Task: estimate the LDA result for trigonal HfTe<sub>4</sub>Ti (P-3m1) (-1% uniaxial strain along [11-20]).
Answer: N(E) within ~0.2 eV of E<sub>F</sub> 0.414 states/eV per atom

Q: What does PBEsol give for AlTaC2 (P4/mmm)?
A: The N(E) within ~0.2 eV of E<sub>F</sub> is 0.224 states/eV per atom, the average Fermi velocity is 4.982 10⁵ m/s, the G<sub>VRH</sub> is 179.0 GPa, the E<sub>VRH</sub> is 440.3 GPa, the single-crystal elastic constant C11 is 532.7 GPa and the single-crystal elastic constant C12 is 176.2 GPa.

Task: estimate the r2SCAN+rVV10 result for monoclinic Se<sub>4</sub>SnTi (P2/m) (at 4 GPa).
Answer: N(E) within ~0.2 eV of E<sub>F</sub> 0.227 states/eV per atom

Q: What does PBEsol give for monoclinic NiRu<sub>2</sub> (C2/m) (-1.5% biaxial strain in the (001) plane)?
A: The N(E) within ~0.2 eV of E<sub>F</sub> is 1.160 states/eV per atom, the strain-induced change in total energy is 9.125 meV per atom and the average in-plane normal stress (+ tensile, − compressive) is -7.855 GPa.

Q: What does PBE give for tetragonal Al<sub>2</sub>NiRu (P4/mmm) (+0.8% biaxial strain in the (001) plane)?
A: The N(E) within ~0.2 eV of E<sub>F</sub> is 0.348 states/eV per atom, the average Fermi velocity is 5.312 10⁵ m/s, the strain-induced change in total energy is 1.550 meV per atom and the average in-plane normal stress (+ tensile, − compressive) is 2.494 GPa.

Task: estimate the LDA+SOC result for trigonal GaGe<sub>2</sub>SbTe<sub>5</sub> (P3m1) (+1.5% biaxial strain in the (0001) plane) (remark: doubtful).
Answer: N(E) within ~0.2 eV of E<sub>F</sub> 0.286 states/eV per atom

Q: What does revPBE give for tetragonal Co<sub>6</sub>FePt (P4/mmm) (-0.75% biaxial strain in the (110) plane)?
A: The N(E) within ~0.2 eV of E<sub>F</sub> is 1.143 states/eV per atom, the spin polarisation near the Fermi level is -64.24 % and the largest single-site spin moment (m<sub>max</sub>) is 2.506 μ_B.

Q: What does LAK give for InAlNSb (R3m) (at 4 GPa)?
A: The N(E) within ~0.2 eV of E<sub>F</sub> is 0.174 states/eV per atom.

Task: estimate the PBEsol result for rhombohedral Br<sub>3</sub>K<sub>2</sub> (R-3c) (at 8 GPa) (remark: doubtful).
Answer: N(E) within ~0.2 eV of E<sub>F</sub> 0.442 states/eV per atom

Q: What does LDA (VWN) give for B2 CuY (on the lattice of YZn)?
A: The N(E) within ~0.2 eV of E<sub>F</sub> is 0.616 states/eV per atom and the average Fermi velocity is 5.566 10⁵ m/s.

Q: What does r²SCAN give for fluorite-type iridium(IV) oxide?
A: The N(E) within ~0.2 eV of E<sub>F</sub> is 0.457 states/eV per atom and the average Fermi velocity is 4.682 10⁵ m/s.

As measured, unstrained NiPS3 (monoclinic layered honeycomb, C2/m) has an ordered moment of 1.05 μB (for Ni, quoted from earlier experiment).
Q: What does LDA give for NiPS3 (C2/m) (+3.6% uniaxial strain along [010]) (remark: not the ground state)?
A: The N(E) within ~0.2 eV of E<sub>F</sub> is 0.642 states/eV per atom and the largest single-site spin moment (m<sub>max</sub>) is 0.000 μ_B.